DFT results

crystal  symmetry  system  theory  remark  result  experiment
AlB2-type chromium diboride  P6/mmm, #191  biaxially strained by +3% in the (0001) plane  r2SCAN  -  density of states within about 0.2 eV of the Fermi level 0.333 states/eV per atom; mean Fermi velocity 4.024 10⁵ m/s; spin polarisation near the Fermi level 50.96 %; largest spin moment on one atom 2.248 μB  unstrained CrB2 (hexagonal C32 (AlB2-type), P6/mmm): ordered moment 0.5 μB (single crystal, for Cr, neutron scattering)
Cs4Na2SbP  P-6m2  -  N12  -  mean electron effective mass 0.13 m_e  -
ZrTaS2Te2  P3m1, #156  -  r2SCAN+D3(BJ)  -  lattice constant a 3.663 Å; lattice constant c 12.77 Å; density 6.621 g/cm³; mean distance to the nearest neighbour 2.627 Å  -
C2H4N2S2  P21/c, #14  P = 4 GPa  HSE06+D3(BJ)  doubtful  hole mass (harmonic mean over directions) 2.329 m_e  -
IBrCl2  P-1  -  LDA  -  mean electron effective mass 0.54 m_e  -
C5H5NTe3  P-1, #2  biaxially strained by +2.4% in the (001) plane  r2SCAN+D3(BJ)  -  longest distance from C to its first shell of neighbours 1.486 Å; strain normal to the (001) plane -2.248 %  -
SrCu2O3  Pmmn  -3% uniaxial strain along [001], other dimensions held  r2SCAN  -  density of states within about 0.4 eV of the Fermi level 0.292 states/eV per atom  -
cubic BaNbO3  -  -  r2SCAN  -  volume 13.8 Å³/atom  volume 13.18 Å³/atom (diffraction)
ditantalum nitride  P-31m, #162  biaxially strained by -1.5% in the (0001) plane  LDA  -  volume 12.6 Å³/atom  -
TiGa2  Cmmm, #65  uniaxial [010] strain of -2.4%  r2SCAN  -  volume 15.2 Å³/atom  -
TiCoPtAl  F-43m, #216  -  BLYP  -  density of states within about 0.2 eV of the Fermi level 0.748 states/eV per atom; mean Fermi velocity 2.175 10⁵ m/s; spin polarisation near the Fermi level -10.29 %; largest spin moment on one atom 1.326 μB  -
orpiment (arsenic trisulfide)  P21/c, #14  uniaxial ε_[001] = -3.6%, ε_⊥ = 0  rev-vdW-DF2  -  mean electron effective mass 0.79 m_e  -
MnMoIr6  P-6m2  spins 120° spiral  PBEsol  -  mean distance to the nearest neighbour 2.674 Å  -
Rh2CoPb  I4/mmm, #139  -  PET-OMat-S (machine-learned potential)  -  bulk modulus 153 GPa  -
Ca2Ir4ZnPb3  P-4m2, #115  -  PET-OMAD-S (machine-learned potential)  -  elastic constant C11 112.4 GPa; elastic constant C12 86.44 GPa; elastic constant C13 105.8 GPa; elastic constant C33 170.5 GPa; elastic constant C44 -8.32 GPa  -
MgMnRu4Ga2  P4/mmm, #123  -  PET-OMat-S (machine-learned potential)  -  volume 13.9 Å³/atom  -
Ga3AsBi2  P4/mmm, #123  -  PET-OMAD-S (machine-learned potential)  -  shear modulus (Hill average) 5.39 GPa; Young's modulus (Hill average) 15.63 GPa; elastic constant C11 77.62 GPa; elastic constant C12 53.42 GPa; elastic constant C13 44.04 GPa; elastic constant C33 55.19 GPa  -
UPd2Si2  I4/mmm, #139  -  PBEsol  -  volume 16.4 Å³/atom  volume 17.67 Å³/atom (diffraction)
Ti3SeTe5  P3m1, #156  at the lattice parameters of Zr3SeTe5  mBEEF  -  calculated band gap 0.00 eV  -
CoNi2Cu2  P-3m1, #164  -  MACE-MPA-0 (machine-learned potential)  -  bulk modulus 179 GPa  -
Hf2ZrCo2Ga6  Pmmn, #59  -  PBE  -  net magnetic moment 0.00 μB/atom  -
Cr4ZnGa  P4/nmm  -  PET-OMat-S (machine-learned potential)  not the ground state  formation energy 0.06 eV/atom  -
Nb2NiSb  P21/m, #11  -  PBEsol+DMFT  -  largest lasting moment of a d shell in the paramagnet 0.114 μB; largest instantaneous moment of a d shell 1.747 μB; mass enhancement of the quasiparticles 1.224  -
Co2Cu4Al  C2/m, #12  biaxially strained by -3% in the (001) plane  PBEsol  -  volume 11.0 Å³/atom  -